With PBE, we obtain for Cu2BiSb [P-6m2] ((0001)-plane biaxial strain: -2%) a density of states within about 0.2 eV of the Fermi level of 0.415 states/eV per atom, a mean Fermi velocity of 8.101 10⁵ m/s and an energy relative to the unstrained cell of 7.613 meV/atom.
Calculations on GeSi3O8 [P321] (P321 atomic arrangement with 50% mixed pairs) with SevenNet-0+D3(BJ) (machine-learned potential) yield a volume of 16.1 Å³ per atom.
With r2SCAN, we obtain for a freestanding sheet of SnSb2Se2Te2 (uniaxial ε = +3.2% along the shortest lattice translation) a mean distance to the nearest neighbour of 2.921 Å, a height between the outermost atoms of 10.97 Å, a shortest distance from Sb to its first shell of neighbours of 2.968 Å, a longest distance from Sb to its first shell of neighbours of 3.038 Å and a transverse strain in the plane of -0.826 %.
With r2SCAN, we obtain for NaLaScNbO6 [C2/m] (under uniaxial strain of +3% in the [100] direction, other dimensions fixed) a calculated smallest direct gap of 3.572 eV.
Calculations on Mn3AuZn2 [Cmmm] with PBE yield a density of states within about 0.2 eV of the Fermi level of 0.827 states/eV per atom, a spin polarisation near the Fermi level of -61.66 % and a largest spin moment on one atom of 3.305 μB.
With PBE, we obtain for CaCdF4 [R-3m] (+2.25% biaxial strain in the (10-10) plane) an energy relative to the unstrained cell of 4.243 meV/atom and a mean in-plane stress, positive in tension of 2.429 GPa.
Calculations on HfTiVN3 [I4mm] with PBE yield a calculated band gap of 0.00 eV.
Calculations on In4PAs3 [Pmm2] with GFN1-xTB (tight binding) yield an elastic Debye temperature of 187.0 K.
Calculations on Ge2Y2Te5 [P-3m1] with HSE06@PBE yield a calculated smallest direct gap of 1.405 eV.
Calculations on D023 zirconium trialuminide ((001)-plane biaxial strain: -1%) with r2SCAN yield a density of states within about 0.2 eV of the Fermi level of 0.243 states/eV per atom, an energy relative to the unstrained cell of 2.922 meV/atom and a mean in-plane stress, positive in tension of -2.861 GPa.
With MACE-MPA-0 (machine-learned potential), we obtain for In2CS [P3m1] a bulk modulus of 42 GPa.
With LDA, we obtain for Sc5CoSb3 [P6_3/mcm] (remark: doubtful: it includes the strain energy of another functional's geometry) a formation energy of -0.81 eV per atom.
With TPSS, we obtain for BiAlO3 [R3m] an electron effective mass of 0.28 electron masses.
Calculations on delta-dinickel silicide ((001)-plane biaxial strain: +3%) with PBE yield a density of states within about 0.4 eV of the Fermi level of 0.429 states/eV per atom.
Calculations on lead zirconium oxide [P4mm] ((001)-plane biaxial strain: -1%) with PBEsol yield a strain normal to the (001) plane of 1.192 %.
With PBE, we obtain for Cu2NiSn [Cmcm] ((001)-plane biaxial strain: -1%) a density of states within about 0.2 eV of the Fermi level of 0.450 states/eV per atom, an energy relative to the unstrained cell of 1.905 meV/atom and a mean in-plane stress, positive in tension of -1.979 GPa.
Calculations on ZnBi [Pbca] with PET-OMat-S (machine-learned potential) yield a volume of 28.3 Å³ per atom. Experiment gives ZnBi (P63mc) a volume of 33.44 Å³/atom (diffraction).
Calculations on a sheet of SnGeBi4Te8 (+3% uniaxial strain in its plane, at right angles to a shortest lattice vector, other dimensions held) with PBE yield an electron affinity of 4.56 eV.
With r2SCAN, we obtain for Bi2RuTiO6 [P4/mmm] a density of states within about 0.2 eV of the Fermi level of 0.365 states/eV per atom, a spin polarisation near the Fermi level of -36.94 % and a largest spin moment on one atom of 0.515 μB.
With PET-OMat-S (machine-learned potential), we obtain for NiAs-type ferrous selenide ((0001)-plane biaxial strain: +0.75%) a volume of 16.8 Å³ per atom. When unstrained FeSe (P63/mmc) is measured, the volume is 17.06 Å³/atom (diffraction).
Calculations on Th3Si2 [P4/mbm] (lattice parameters set to Th3Ge2 values) with r2SCAN yield a mean distance to the nearest neighbour of 2.921 Å and a mean distance from the Si site to its first shell of neighbours of 2.555 Å.
With optB88-vdW, we obtain for a sheet of ZrSSe (remark: doubtful) an electron affinity of 5.33 eV.
Calculations on InGaAl2N4 [Pm] (+1.2% biaxial strain in the (010) plane) with PET-MAD-S 1.6 (machine-learned potential) yield an energy relative to the unstrained cell of 4.069 meV/atom and a mean in-plane stress, positive in tension of 4.521 GPa.
With r2SCAN, we obtain for Ti3Nb2N5 [Immm] ((001)-plane biaxial strain: +2%) a volume of 10.3 Å³ per atom.
With PET-MAD-S 1.6 (machine-learned potential), we obtain for K2HgSiSe4 [I-4] a lowest optical phonon at the zone centre (negative if imaginary) of 23.41 cm⁻¹.
With PBE, we obtain for In2Ga3PSb4 [R3m] (-3% biaxial strain in the (10-10) plane) an energy relative to the unstrained cell of 15.97 meV/atom and a mean in-plane stress, positive in tension of -2.796 GPa.
Calculations on Ba2AuSbSe4 [Pmmm] with r2SCAN yield a density of 5.956 g/cm³, a mean distance to the nearest neighbour of 2.966 Å, a lattice constant a of 4.430 Å, a lattice constant b of 5.957 Å, a lattice constant c of 9.606 Å and a mean distance from the Se site to its 6 nearest neighbours of 3.189 Å.
With PW91, we obtain for 2H-aluminium phosphide a volume of 21.2 Å³ per atom.
With PW91, we obtain for Pt2NiCu9 [P4/mmm] a volume of 12.4 Å³ per atom.
With PBEsol, we obtain for TaSiCSn [P3m1] (at 15 GPa) a density of states within about 0.4 eV of the Fermi level of 0.652 states/eV per atom.
Calculations on cubic calcium titanium oxide (at a pressure of 3 GPa) with PBEsol (remark: without LO-TO splitting) yield a highest zone-center phonon of 611 cm⁻¹.
With MACE-MPA-0+D3(BJ) (machine-learned potential), we obtain for MnGa2O4 [Fd-3m] (-1.5% uniaxial strain along [110]) a volume of 11.1 Å³ per atom.